With rev-vdW-DF2, we obtain for Cs2SnP2Se6 [P21/c] a unit cell dimension a of 10.162 Å, a length of lattice vector b of 13.040 Å, a unit-cell edge length c of 10.901 Å and a unit cell parameter beta of 94.06 degrees.

Calculations on Ti3SiC2 [P63/mmc] with AM05 yield a unit cell dimension a of 3.036 Å and a unit-cell edge length c of 17.575 Å. Experiment gives it a = 3.067, c = 17.672 Å (312 MAX phase, hexagonal, 300 K, powder XRD).

Calculations on tetragonal HfAg [P4/nmm, tetragonal] with MS2 yield a heat of formation of -0.14 eV atom⁻¹.

With CAM-B3LYP, we obtain for spinel zinc gallate [Fd3̄m, cubic] (structure from r2SCAN relaxation) a computed energy band gap of 7.55 eV.